formula, space group, system, theory, remark, result, experimental value
LaGaB2O6, R-3, -, MS2, -, CBM effective mass 1.52 mₑ, -
LiSr2AuO4, P4/mmm, -1% biaxial strain in the (001) plane, r2SCAN meta-GGA, doubtful: two programs disagree under PBEsol, CBM effective mass 1.11 mₑ, -
hcp Mn, P63/mmc, "at 10 GPa, started as hcp", HSE06 hybrid DFT, -, density of electronic states g(E) within roughly 0.2 eV on either side of the Fermi level 0.838 states/eV per atom, -
Ca3NiVO6, R-3c, -, r2SCAN meta-GGA, -, total magnetic moment per atom 0.27 Bohr magnetons per atom, -
InAl2P2Bi, Imm2, -, r2SCAN meta-GGA, -, cell volume per atom 25.6 A^3/atom, -
COSe, R3m, +1.5% biaxial strain in the (10-10) plane, GLLB-SC, doubtful, CBM effective mass 3.11 mₑ, -
C8H12Cl4N4O2V2, P-1, pressure: 1 GPa, optB88-vdW+U, -, highest spin moment of any atom 1.016 μ_B, -
RbSmO2, R-3m, -, MACE-MPA-0 (machine-learned potential), -, ΔEf -2.74 eV/atom, -
ZrCoSi, P63mc, -, r2SCAN meta-GGA, -, ΔEf -0.71 eV/atom, -
ZnGaAlS4, I-4, +1.2% biaxial strain in the (001) plane, r2SCAN+rVV10, -, theoretical VBM–CBM gap 3.40 eV, -
LaOsAl4, Pmma, -1.2% biaxial strain in the (010) plane, r2SCAN meta-GGA, -, cell volume per atom 19.1 A^3/atom, -
Pt2FePd, Imm2, on the lattice of Pt2FeCo, HSE06 hybrid DFT, -, density of electronic states g(E) within roughly 0.2 eV on either side of the Fermi level 0.352 states/eV per atom; DOS spin polarization near EF -29.30 %; highest spin moment of any atom 3.619 μ_B, -
Ca6SO2Br6, P-31m, on the lattice of Ca6SO2Cl6, DD-RSH-CAM, -, theoretical VBM–CBM gap 5.57 eV, -
cubic quadruple perovskite CaMn7O12, -, -, DFT (PBEsol), not the ground state, reflectance at 589 nm 21.44 %; n at 589 nm 2.575; extinction coefficient at 589 nm 0.575; n at 193 nm 1.865; extinction coefficient at 193 nm 1.294, -
Ru2NiPtSi2, P4/mmm, -, DFT (PBEsol), -, lowest zone-center optical phonon frequency (negative if imaginary) 92.95 cm^-1, -
KV2S2O, P4/mmm, "+1.6% (001) biaxial strain, out-of-plane dimension fixed", DFT (PBEsol), -, density of electronic states g(E) within roughly 0.4 eV on either side of the Fermi level 0.370 states/eV per atom; highest spin moment of any atom 1.384 μ_B; strain energy Es 7.618 meV atom⁻¹; mean in-plane stress σ∥ (positive = tensile) 4.258 GPa, -
Ge3Si2C, P3m1, -1.5% uniaxial strain parallel to [0001], r2SCAN-L, -, density of electronic states g(E) within roughly 0.4 eV on either side of the Fermi level 0.105 states/eV per atom, -
thoreaulite (Ta2SnO6), -, "-4.5% (010) biaxial strain, out-of-plane dimension fixed", DFT (PBEsol), doubtful: two programs disagree under PBEsol, strain energy Es 46.92 meV atom⁻¹, -
HgGaBr4, P-1, -, rev-vdW-DF2, -, directional harmonic mean hole mass ⟨1/mh*⟩⁻¹ 1.155 mₑ, -
delta-AuSn, P63/mmc, "(0001) biaxial strain, ε = +1%", HSE06 hybrid DFT, -, cell volume per atom 23.4 A^3/atom, unstrained AuSn (P63/mmc): volume = 22.35 Å³/atom (diffraction)
YSc2InN4, Cm, -, DFT (PBEsol), without LO-TO splitting, highest phonon wavenumber at q = 0 (without LO–TO splitting) 599 cm^-1, -
Sr2BaNbO6, C2/m, -, MACE-MPA-0 (machine-learned potential), without LO-TO splitting, highest phonon wavenumber at q = 0 (without LO–TO splitting) 658 cm^-1, -
Hf2ZrGeS8, Cmmm, -, DFT (PBEsol), -, ΔEf -1.10 eV/atom, -
Cd8S6TeSe, Pm, -, DFT (PBEsol), -, cell volume per atom 26.3 A^3/atom, -